* δ′-Ti2N in I41/amd, (110) surface, 4.4 Å film: DFT (PBE) vacuum work function 3.14 eV
* (11-20)-oriented GeSiCSn surface in P3m1, No. 156, 5.6 Å thin film: DFT (PBE) vacuum work function 5.00 eV
* (100)-oriented Ni3Sn surface in Pmmn, No. 59, 4.3 Å thin film: r2SCAN meta-GGA vacuum work function 4.70 eV
* (001)-oriented rutile-type rhodium(IV) oxide surface, 4.6 Å thin film: DFT (PBEsol) vacuum work function 5.35 eV
* PbSiCSn in Pmm2, No. 25, sheet, 2-layer-thick film: rev-vdW-DF2 (remark: doubtful) vacuum work function 4.55 eV
* Ta2CAl in R-3m, (11-20) surface, 4.6 Å film: DFT (PBE) vacuum work function 3.40 eV
* (110)-oriented MoFeCuMg surface in P4mm, No. 99, 7.5 Å thin film: DFT (PBEsol) vacuum work function 4.03 eV
* (11-20)-oriented TaNbCN surface in R3m, No. 160, 9.5 Å thin film: DFT (PBE) vacuum work function 3.85 eV
* niobium(III) nitride, (11-20) film, ≈7 Å thick, Nb → Mo substitution at the outermost Nb sites: optB86b-vdW vacuum work function 4.76 eV
* (001)-oriented Hf3C2N surface in Immm, No. 71, 9.7 Å thin film: DFT (PBEsol) vacuum work function 3.88 eV
* (110)-oriented rock-salt zirconium(III) nitride surface, 4.8 Å thin film: DFT (PBE) vacuum work function 3.11 eV [measured: ZrN (Fm-3m): work function = 3.9 eV]
* Ag in Fm-3m, (111) surface, 4.8 Å film: r2SCAN+rVV10 vacuum work function 4.45 eV [measured: work function = 4.5 eV (single crystal, (111) face, 298 K, UPS secondary electron cutoff)]
* (100)-oriented HfTiGe2Si2 surface in C2, No. 5, 8.7 Å thin film: PW91 vacuum work function 4.09 eV
* (110)-oriented NiSiAs surface in F-43m, No. 216, 7.9 Å thin film: r2SCAN meta-GGA vacuum work function 4.77 eV
* (10-10)-oriented WVN2 surface in P-3m1, No. 164, 7.3 Å thin film: DFT (PBE) vacuum work function 4.51 eV
* (100)-oriented TiCu surface in Pnma, No. 62, 10.4 Å thin film: r2SCAN meta-GGA vacuum work function 3.43 eV
* niobium(IV) selenide in P63/mmc, No. 194, sheet, 4-layer-thick film: r2SCAN meta-GGA vacuum work function 5.74 eV [measured: NbSe2 (P63/mmc): work function = 5.9 eV]
* Bi3SbSe2Te4, neutral Te-on-Bi antisite (Te_Bi) (site 2 of 3) in a sheet, 20-atom supercell: DFT (PBE) (remark: doubtful) vacuum work function 4.68 eV
* (110)-oriented Heusler MnRh2Sn surface in Fm-3m, No. 225, 6.6 Å thin film: r2SCAN meta-GGA vacuum work function 4.48 eV
* (001)-oriented V2NbTa2C5 surface in Immm, No. 71, 7.7 Å thin film: revPBE vacuum work function 3.69 eV
* (10-10)-oriented Co2NiSi6 surface in P-3m1, No. 164, 13.2 Å thin film: r2SCAN meta-GGA vacuum work function 4.96 eV
* (11-20)-oriented CoAg surface in P-6m2, No. 187, 6.6 Å thin film: optB88-vdW vacuum work function 4.32 eV
* 2H-TaS2 in P63/mmc, sheet, 4 layers: PBE+D3(BJ) vacuum work function 5.96 eV [measured: TaS2 (P63/mmc): work function = 5.6 eV]
* (001)-oriented RuNiGeSi surface in P21, No. 4, 13.9 Å thin film: DFT (PBEsol) vacuum work function 4.34 eV
* (100)-oriented Nb3MoCN2 surface in I4mm, No. 107, 6.5 Å thin film: r2SCAN meta-GGA vacuum work function 3.51 eV
* (001)-oriented molybdenum surface, 4.7 Å thin film: DFT (PBE) vacuum work function 4.02 eV [measured: work function = 4.5 eV (single crystal, (001) face, thermionic emission)]
* (110)-oriented WMoN2 surface in Pmm2, No. 25, 9.1 Å thin film: DFT (PBEsol) vacuum work function 3.92 eV
* (001)-oriented rutile vanadium(IV) oxide surface, 7.0 Å thin film: DFT (PBEsol) vacuum work function 4.71 eV [measured: VO2 (P21/c): work function = 4.81 eV]
* (101)-oriented RuNiSi4 surface in P4/mmm, No. 123, 12.7 Å thin film: r2SCAN+rVV10 vacuum work function 5.17 eV
* (100)-oriented TiPtSi2 surface in Pmn21, No. 31, 8.0 Å thin film: DFT (PBEsol) vacuum work function 4.45 eV
* (111)-oriented Pt3Hg surface in Pm-3m, No. 221, 4.6 Å thin film: DFT (PBEsol) vacuum work function 5.28 eV
* (111)-oriented Pt3Cd surface in Pm-3m, No. 221, 6.9 Å thin film: vdW-DF-C09 vacuum work function 5.11 eV